With HSE06, we obtain for CdMg2Te3 [Imm2] a calculated smallest direct gap of 2.69 eV.
Calculations on AlGaZnSiN4 [I-4] with HSE06 yield a calculated smallest direct gap of 4.56 eV, a density of 4.84 g/cc and a formation energy ΔEcp relative to the most competing phases of 12 meV per atom.
With HSE06, we obtain for AcP [Fm-3m] a calculated smallest direct gap of 0.72 eV, a density of 6.88 g/cc and a formation energy ΔEcp relative to the most competing phases of -234 meV per atom.
With r2SCAN+U, we obtain for Ti3Mn5Ge2O20 [P2/m] a calculated smallest direct gap of 1.55 eV.
With HSE06, we obtain for Pd3P2Se6S2 [P-3m1] a calculated smallest direct gap of 2.19 eV.
Calculations on Sc4As2Se3 [C2/m] (spin polarisation off) with r2SCAN yield a calculated smallest direct gap of 0.73 eV.
With HSE06, we obtain for VS3 [P1] a calculated smallest direct gap of 1.12 eV.
With HSE06, we obtain for Si3B4O12 [I-43d] a calculated smallest direct gap of 7.97 eV, a density of 1.96 g/cc and a formation energy ΔEcp relative to the most competing phases of 15 meV per atom.
Calculations on BiCs2Sb [P21/c] with HSE06 yield a calculated smallest direct gap of 0.85 eV.
Calculations on Mo2WSe2S4 [Cmcm] with HSE06+D3 yield a calculated smallest direct gap of 1.57 eV, a calculated band-gap energy (incl. SOC) of 1.15 eV, a density of 7.00 g/cc and a formation energy ΔEcp relative to the most competing phases of 5 meV per atom.
With HSE06, we obtain for BeAl2Se4 [P-42m] a calculated smallest direct gap of 3.28 eV.
With HSE06, we obtain for Tl4Ca3O9 [C2/m] a calculated smallest direct gap of 2.16 eV and a calculated band-gap energy (incl. SOC) of 1.66 eV.
Calculations on YSbS3 [Pnma] with HSE06+D3 yield a calculated smallest direct gap of 1.89 eV, a density of 4.73 g/cc and a formation energy ΔEcp relative to the most competing phases of 45 meV per atom.
Calculations on Na2ZnSnO4 [I-4] with HSE06 yield a calculated smallest direct gap of 3.20 eV.
Calculations on chalcopyrite InLiTe2 with HSE06 yield a calculated smallest direct gap of 2.29 eV, a density of 4.72 g/cc and a formation energy ΔEcp relative to the most competing phases of -44 meV per atom. In experiments on InLiTe2 (I-42d), the band gap is 1.46 eV (chalcopyrite) and the density is 4.87 g/cm³ (tetragonal).
With r2SCAN+U, we obtain for TaWO5 [C2/c] a calculated smallest direct gap of 1.87 eV.
Calculations on AlCaLiSb2 [P3m1] with HSE06 yield a calculated smallest direct gap of 0.69 eV, a calculated band-gap energy (incl. SOC) of 0.47 eV, a density of 4.02 g/cc and a formation energy ΔEcp relative to the most competing phases of 49 meV per atom.
Calculations on NiWLi2Cs4As4 [I222] with HSE06 yield a calculated smallest direct gap of 1.13 eV.
Calculations on LiAlC2N4 [P42/nnm] with B3LYP yield a calculated smallest direct gap of 5.98 eV and a density of 1.82 g/cc.
Calculations on LiNa2K3AsP17 [P1] with HSE06 yield a calculated smallest direct gap of 2.46 eV, a density of 2.02 g/cc and a formation energy ΔEcp relative to the most competing phases of 22 meV per atom.
Calculations on MoW3Hg2Se6S2 [P-3m1] with HSE06 yield a calculated smallest direct gap of 0.69 eV.
Calculations on Ba2SrB2O6 [C2/c] with r2SCAN0 yield a calculated smallest direct gap of 7.13 eV, a density of 4.76 g/cc and a formation energy ΔEcp relative to the most competing phases of 9 meV per atom.
Calculations on ilmenite-type MgGeO3 [R-3] with HSE06 yield a calculated smallest direct gap of 6.08 eV and a calculated band-gap energy (incl. SOC) of 5.94 eV. Experiment gives MgGeO3 (Pbca) an optical gap of 5.68 eV (polycrystal, 295 K, diffuse reflectance).
Calculations on InGa2N3 [P61] with HSE06 yield a calculated smallest direct gap of 2.12 eV.